Computed values

[hybrid DFT (HSE06)] MgHf7O6N6 [Pa-3, No. 205]: computed minimum direct band gap = 3.23 eV
[G0W0 with spin-orbit coupling] Ac4CdP4Te [P3m1]: computed VBM–CBM gap = 0.77 eV
[r2SCAN+rVV10] Ti4BN2 [Cmcm, No. 63]: formation energy = -1.49 eV per atom
[DFT (r2SCAN)] LiCo3Al4 [Im-3m]: density ρ = 5.13 g/cm^3, formation energy with respect to competing phases = 59 meV/atom, crystal binding energy relative to isolated atoms = 4.16 eV per atom, electronic density of states at the Fermi level N(E_F) = 0.34 per eV per atom
[DFT (r2SCAN)] Pd7SnSi2 [I4/mmm]: K_0 = 172 GPa
[DFT (r2SCAN)] Mg3HgB6O13 [Cm]: atomic volume = 9.4 A^3/atom
[DFT (r2SCAN)] (110)-oriented Ir2TaO6 surface [P42/mnm, No. 136]: work function = 5.72 eV
[RPBE] NdIr2 [Fd-3m], slab: large (remark: −1.00 eV on another face): ΔE_N (RPBE) = -0.60 eV
[DFT (r2SCAN)] Mg3(PO4)2 [P21/c, No. 14]: r2SCAN electronic dielectric constant = 2.56
[DFT (r2SCAN)] CuBeGaSe3 [P21, No. 4]: r2SCAN electronic dielectric constant = 7.57
[r2SCAN+rVV10] Ba2BiInS5 [Pnma, No. 62]: atomic volume = 28.1 A^3/atom [measured: Ba2BiInS5 (Cmc21): volume = 27.36 Å³/atom (293 K, diffraction)]
[hybrid DFT (HSE06)] Bi12NiGa11O48 [Cmmm, No. 65]: formation energy = -1.14 eV per atom
[r2SCAN+U] ZnMnTeO6 [P312]: density ρ = 5.92 g/cm^3, formation energy with respect to competing phases = -11 meV/atom
[r2SCAN+rVV10] Hf2Zr4AgHg [Pmmm, No. 47]: K_0 = 115 GPa
[r2SCANh] Ti4Sn11MoO32 [Fmmm]: computed VBM–CBM gap = 1.46 eV
[r2SCAN+rVV10] Bi2B3Br3 [P1], (01-1) surface: E_surf = 0.16 J m⁻²
[r2SCAN+rVV10] InGa7Sb8 [F-43m]: formation energy = -0.20 eV per atom
[RPBE] (10-10)-oriented LiThCu4 surface [P63mc, No. 186]: ΔE_C (RPBE) = 2.53 eV
[DFT-PBEsol] PdZrTe [P4/nmm, No. 129]: formation energy = -0.76 eV per atom
[hybrid DFT (HSE06)] SnV2Br6 [P-1, No. 2]: computed minimum direct band gap = 2.75 eV
[RPBE] (11-20)-oriented Rh5CuIn6 surface [P-3m1, No. 164]: ΔE_H (RPBE) = -0.19 eV
[DFT (r2SCAN)] Ru3Pt2 [P4/nmm, No. 129]: formation energy = -0.03 eV per atom
[hybrid DFT (HSE06)] enargite Cu3AsS4: computed VBM–CBM gap = 0.93 eV [measured: band gap = 1.24 eV]
[r2SCAN+rVV10] K4NiPtC4 [P-3m1, No. 164]: net magnetic moment μ = 0.00 μB/atom